Computed values

* Al2GaInN4 (Pm), neutral vacant Ga site (Va_Ga), 32-atom host supercell: DFT-PBE theoretical widest gap near the Fermi level 1.127 eV, theoretical gap between filled and empty levels 0.140 eV
* ScGa3Al2N6 (P3m1), neutral Sc-on-Al antisite (site 2 of 2), 36-atom cell: HSEsol theoretical widest gap near the Fermi level 3.915 eV, theoretical gap between filled and empty levels 3.915 eV
* aluminum nitride (AlN), Si atom occupying an Al lattice site (Si_Al) in a sheet, substitution level 1/16: DFT-HSE06 (remark: doubtful: the k-mesh, or the interpolation on it, may be too coarse) theoretical widest gap near the Fermi level 3.807 eV, net spin moment of the cell 1 μB, largest spin moment on one atom 0.015 μB
* BeCd3Zn2S6 (P3m1), neutral Xe interstitial, 36-atom cell: DFT-r2SCAN theoretical widest gap near the Fermi level 1.495 eV, theoretical gap between filled and empty levels 1.495 eV
* ordered PbSe0.5Te0.5 (R-3m): DFT (LDA) theoretical widest gap near the Fermi level 0.454 eV, theoretical gap between filled and empty levels 0.454 eV [experimental value: PbSe0.5Te0.5 (alloy, Fm-3m): band gap 0.3 eV (300 K, optical gap)]
* Sc5InN6 (P-3m1), neutral N vacancy (site 1 of 3), 48-atom cell: DFT-r2SCAN theoretical widest gap near the Fermi level 0.244 eV, theoretical gap between filled and empty levels 0.000 eV
* Cd4HgMg2Te8Zn (Imm2): PBEsol+D3(BJ) theoretical widest gap near the Fermi level 0.562 eV, theoretical gap between filled and empty levels 0.562 eV
* GaAlN2 (P3m1), under +1.6% of biaxial strain in the (0001) plane: DFT (LDA) theoretical widest gap near the Fermi level 2.679 eV, theoretical gap between filled and empty levels 2.679 eV
* Al4SnO8 (C2/m), neutral O vacancy (next to 1 Al), 26-atom cell: revPBE theoretical widest gap near the Fermi level 2.320 eV, theoretical gap between filled and empty levels 2.320 eV
* SnGe3Se3Te (Pm), P substituting for Se (next to 3 Ge), 16.7% P: DFT (LDA) theoretical widest gap near the Fermi level 0.470 eV, theoretical gap between filled and empty levels 0.000 eV
* BiSbTe3, Sn atom occupying a Sb lattice site (Sn_Sb) in a sheet, substitution level 1/4: DFT-HSE06 theoretical widest gap near the Fermi level 0.760 eV, theoretical gap between filled and empty levels 0.000 eV
* GeN4Si2 (I-42d): DFT-PBEsol theoretical widest gap near the Fermi level 3.251 eV, theoretical gap between filled and empty levels 3.251 eV